We ran GGA-PBE on a sheet of WS2 and found that its electron affinity is 3.89 eV.
When InAlAsSb [P3m1] (on the lattice of InAlPSb) is calculated with PBE+D3(BJ), the calculated Eg is 0.20 eV.
When rhombohedral Sc2GaAlS6 [R3] is calculated with GGA-PBE, the directionally averaged hole effective mass (harmonic mean) is 0.413 m_e.
We ran GGA-PBEsol on orthorhombic hafnium germanate (HfGeO4) [Pmn21] and found that its atomic volume is 10.9 Å³/atom. Experimentally, HfGeO4 (I41/a) has a volume of 10.34 Å³/atom (diffraction).
When tetragonal HgBrI [P-4m2] is calculated with PBE+D3(BJ), the elastic tensor component C33 is 15.11 GPa and the elastic tensor component C44 is 5.41 GPa.
We ran MACE-MPA-0 (machine-learned potential) on hexagonal zinc monosulfide (ZnS) [P63/mmc] and found that its atomic volume is 16.6 Å³/atom. As measured, ZnS (8-layer polytype, P63mc) has a volume of 19.71 Å³/atom (diffraction).
When tetragonal Hf2ZrMoN4 [P4mm] is calculated with r2SCAN meta-GGA, the DOS within ~0.2 eV of EF is 0.446 states/eV per atom.
When PtNiGeSi [Pm] is calculated with GGA-PBEsol, the DOS within ~0.2 eV of EF is 0.365 states/eV per atom.
We ran SevenNet-0 (machine-learned potential) on rhombohedral In2Al2P3As [R3m] (-1.2% biaxial strain in the (0001) plane) and found that its atomic volume is 23.9 Å³/atom.
We ran PBE+D3(BJ) on trigonal InVTe3 [P3m1] (-1% biaxial strain in the (0001) plane) and found that its unit-cell parameter a is 4.069 angstrom, its c is 10.10 angstrom, its volumetric mass density is 6.287 g/cm³, its mean NN distance is 2.762 angstrom, its minimum distance from Te to its nearest neighbors is 2.742 angstrom and its first-shell Te bond distance (max.) is 2.790 angstrom.
We ran GGA-PBEsol on cubic zinc(II) sulfate (ZnSO4) [F-43m] (at 1.5 GPa) and found that its calculated Eg is 4.68 eV.
When orthorhombic CdMg3S2Se2 [Cmm2] (+0.75% biaxial strain in the (001) plane) is calculated with GGA-PBEsol, the calculated Eg^dir is 2.107 eV.